DFT results

Compound, Space group, Case, lab value, Functional, Remark, Result
cubic CaF2, Fm-3m, -, "volume = 13.59 Å³/atom (298 K, diffraction)", revTPSS, -, volume 14 Å³/atom
SnSi5C6, Cm, -, -, DFT (PBE), -, electron effective mass 0.40 m_e
cubic CaRuO3, -, -, -, DFT (r2SCAN), -, density of states within about 0.2 eV of the Fermi level 0.212 states/eV per atom; spin polarisation near the Fermi level -74.78 %; largest spin moment on one atom 1.135 μB
monoclinic Mn3SSe2, C2/m, (010)-plane biaxial strain: +3%, -, MACE-MPA-0 (machine-learned potential), -, volume 20 Å³/atom
monoclinic InCoF4, P21/c, -, -, PBE+U, -, volume 14 Å³/atom
monoclinic NbWS2Se2, Pm, [010] axis strained uniaxially by +0.75%, -, GFN1-xTB (tight binding), -, density of states within about 0.4 eV of the Fermi level 0.520 states/eV per atom
rhombohedral Ni3In2VO8, R-3m, -, -, PBE+U, -, lattice constant a 6.133 Å; lattice constant c 15.12 Å
Ag5CdSn2, Pmm2, -1% uniaxial strain along [100], -, DFT (r2SCAN), -, density of states within about 0.2 eV of the Fermi level 0.222 states/eV per atom
4H-SiC, P63mc, started as P63mc (form 1), SiC (R3m): volume = 10.35 Å³/atom (diffraction), DFT (PBE), -, volume 11 Å³/atom
ZrPtS2Te2, -, freestanding sheet, -, DFT (PBE), doubtful, work function 4.4 eV
As2Se3, -, "freestanding sheet, uniaxial strain of -1.6% parallel to the shortest primitive vector", -, HSE06@PBE, -, theoretical band gap 2.1 eV
orthorhombic Ni6GeSi5, Pmm2, (001)-plane biaxial strain: -3.6%, -, GFN1-xTB (tight binding), doubtful: it relaxed to a cell whose proportions differ from the given one's by over 8%, volume 13 Å³/atom